Computed values

polar Pca2₁ phase of ZrO2 with 12.5 cat.% Lu and compensating vacancies on 3.12% of O sites, stress-free, one Zr28Lu4O62 SQS, homogeneous ferroelectric reversal along the tetragonal-mediated path; HSE06 on r2SCAN+rVV10 geometries; calculated band gap (at the transition state): 5.2 eV
wurtzite AlN with 16.7% Mg and 8.33% Ta on the cation sublattice, (0001) film, in-plane biaxial strain -3%, a single quasi-random Al36Mg8Ta4N48 configuration, best (lowest) unconstrained path found for reversing P in 48 f.u.; HSE06 on r2SCAN+rVV10 geometries; calculated band gap (at the transition state): 3.0 eV
GaN:Y (8.33 cat%), layered hexagonal structure with the layers fixed flat, pinned to the wurtzite polymorph's (0001) surface mesh, biaxial in-plane strain of -1%, cation disorder from a single Ga44Y4N48 SQS; r2SCAN+rVV10 (remark: the same calculation in HSE06 missed its lab check); calculated band gap (counting any defect levels): 2.4 eV
Mg-doped monoclinic HfO2 (P21/c) with Mg on 6.25% of cation sites and charge-compensating vacancies on 3.12% of O sites, εxx = εyy = 0% referred to the polar phase's (001) plane, this phase's own lowest-energy orientation, one SQS realization, Hf30Mg2O62; DFT-r2SCAN (remark: not checked against measurements); calculated band gap (counting any defect levels): 4.3 eV
HfO2 in the polar orthorhombic Pca2_1 structure with Ce replacing 6.25% of the cations, the dopants filling adjacent (001) cation planes of the polar phase in turn, Hf30Ce2O64 simulation cell under stress-free conditions, homogeneous 180° switching through the Pbcm structure with oxygen crossing the metal-atom planes; HSE06 on r2SCAN+rVV10 geometries; calculated band gap (at the transition state): 3.8 eV
AlN:Sc (41.7 cat%), layered hexagonal structure with the layers fixed flat, pinned to the wurtzite polymorph's (0001) surface mesh, biaxial in-plane strain of -2%, cation disorder from a single Al28Sc20N48 SQS; DFT-PBEsol (remark: the same calculation in HSE06 missed its lab check); calculated band gap (counting any defect levels): 1.1 eV
lead hafnium oxide (R3c); DD-PBE0 on r2SCAN+rVV10 geometries; calculated band gap: 4.1 eV [expt.: PbHfO3 (perovskite, Pbam): band gap 3.4 eV (optical measurement)]
Ba:ZrO2 in the antipolar Pbca phase, 3.12 cation% Ba, with compensating V_O on 1.56% of O sites, εxx = εyy = 0% referred to the polar phase's (001) plane, this phase's own lowest-energy orientation, one SQS realization, Zr31BaO63; DFT-r2SCAN (remark: not checked against measurements); calculated band gap (counting any defect levels): 4.2 eV
polar Pca2₁ phase of ZrO2 with 9.38 cat.% Pb and compensating vacancies on 4.69% of O sites, unstressed, one Zr29Pb3O61 SQS, uniform polarization inversion, SA-type oxygen displacement across the cation planes, Pbcm structure on the path; HSE06 on r2SCAN+rVV10 geometries; calculated band gap (at the transition state): 3.9 eV
Ge-doped antipolar orthorhombic Pbca Hf0.5Zr0.5O2 with 6.25% of the cation sites occupied by Ge, stress-free, Hf15Zr15Ge2O64 SQS supercell, one configuration; DFT-PBEsol (remark: not checked against measurements); calculated band gap (counting any defect levels): 3.4 eV
polar o-phase Hf0.5Zr0.5O2 (Pca2_1) doped with Sc on 6.25% of cation sites, with 1.56% of the O sites vacant for charge compensation and a further 1.56% vacant uncompensated, stress-free, Hf15Zr15Sc2O62 SQS supercell, one configuration; r2SCAN+rVV10 (remark: not checked against measurements); calculated band gap (counting any defect levels): 1.5 eV
P42/nmc tetragonal HfO2, Y on 18.8% of cation sites, compensating O vacancies on 4.69% of O sites, stress-free, Hf26Y6O61 SQS supercell, one configuration; HSE06 on r2SCAN+rVV10 geometries (remark: not checked against measurements; the tetragonal cell is distorted, and is tetragonal only on average; nearer to cubic than to tetragonal); calculated band gap (counting any defect levels): 5.8 eV
zinc blende Al0.75Sc0.25N with Si on 12.5% of the cation sites and compensating vacancies on 4.17% of the cation sites, stress-free, one quasi-random Al28Sc12Si6N48 cell; DFT-PBEsol (remark: the same calculation in HSE06 missed its lab check); calculated band gap (counting any defect levels): 1.8 eV
polar Pca2₁ phase of ZrO2 with 6.25 cat.% Gd and compensating vacancies on 1.56% of O sites, (111) epitaxial film, biaxial strain of -2%, alloy modelled by one Zr30Gd2O63 SQS, spatially uniform switching by oxygen transit through the metal planes, via Pbcm; HSE06 on r2SCAN+rVV10 geometries (remark: the polar phase is strongly distorted; 4f levels left out); calculated band gap (at the transition state): 4.5 eV
tetragonal (P42/nmc) HfO2 with Ti on 6.25% of the cation sites, clamped to the polar phase's (001) plane at -2% biaxial strain, in its own lowest orientation, one quasi-random Hf30Ti2O64 cell; r2SCAN+rVV10 (remark: not checked against measurements; the tetragonal cell is distorted, and is tetragonal only on average); calculated band gap (counting any defect levels): 3.9 eV
polar Pca2₁ phase of HfO2 with 12.5 cat.% Er and compensating vacancies on 3.12% of O sites, unstressed, a single quasi-random Hf28Er4O62 supercell, uniform P reversal in which polar and spacer layers trade places; HSE06 on r2SCAN+rVV10 geometries (remark: 4f levels left out); calculated band gap (at the transition state): 5.5 eV